Computed values

Cs2SeBr6 (space group Fm-3m), -0.5% biaxial strain in the (001) plane by PBEsol → density 4.524 g/cm³, mean distance to the nearest neighbour 2.839 Å, shortest distance from Br to its first shell of neighbours 2.576 Å, longest distance from Br to its first shell of neighbours 2.577 Å, strain normal to the (001) plane 0.444 %
Si₃C₂Ge (space group P3m1) by PET-OMat-S (machine-learned potential) (remark: doubtful: it includes the strain energy of another functional's geometry) → formation energy 0.14 eV per atom
orthorhombic tridymite (silicon dioxide) (space group C222₁) by HSEsol → computed smallest direct gap 7.300 eV [experiment: SiO2 (P42/mnm): optical gap 8.75 eV (single crystal, 290 K, optical absorption threshold)]
21R-SiC (space group R3m), +1.5% uniaxial strain along [1-100], other dimensions held by PBEsol → mean distance to the nearest neighbour 1.893 Å, shortest distance from C to its first shell of neighbours 1.893 Å, longest distance from C to its first shell of neighbours 1.905 Å
Cd₃SSe₂ (space group Immm) by PET-MAD-S 1.6 (machine-learned potential) → bulk modulus 69 GPa
hexagonal Na3Sb (space group P63/mmc), +1.2% biaxial strain in the (11-20) plane by HSE06@PBE → computed smallest direct gap 0.962 eV [experiment: unstrained Na3Sb (α, P63/mmc): band gap 1.1 eV]
YSc₅N₆ (space group P3̄m1) by PET-OMAD-S (machine-learned potential) → elastic constant C44 157.3 GPa
AuPSn₂O₆ (space group Pmm2) by PBE0@PBE → computed band gap 1.83 eV
CaCeRu2O6 (space group R32), at 2 GPa by SCAN → density of states within about 0.2 eV of the Fermi level 0.458 states/eV per atom, spin polarisation near the Fermi level -99.88 %, largest spin moment on one atom 0.894 μB
CuAlTi₂O₆ (space group R3), biaxial ε∥ = -1.2%, (0001) plane by PBEsol → energy relative to the unstrained cell 3.869 meV/atom, mean in-plane stress, positive in tension -5.348 GPa
InGaSe₂ (space group P3m1) by HSE06@PBE → computed smallest direct gap 0.966 eV
ZrSiC₂ (space group P3m1) by PET-OMAD-S (machine-learned potential) → formation energy -0.04 eV per atom
Zr₂Ti₃N₅ (space group C2/m) by SevenNet-l3i5 (machine-learned potential) → bulk modulus 244 GPa
ZrHf3Si4 (space group Pmm2), at 3 GPa by vdW-DF2 → density of states within about 0.2 eV of the Fermi level 0.433 states/eV per atom
Mn₆InGaN₂ (space group P4/mmm), biaxial ε∥ = -1.5%, (001) plane by PBEsol → net magnetic moment 0.72 μB per atom
Hf3CoRu2B3 (space group Amm2), +1% biaxial strain in the (100) plane by MACE-MPA-0 (machine-learned potential) → volume 12.8 Å³ per atom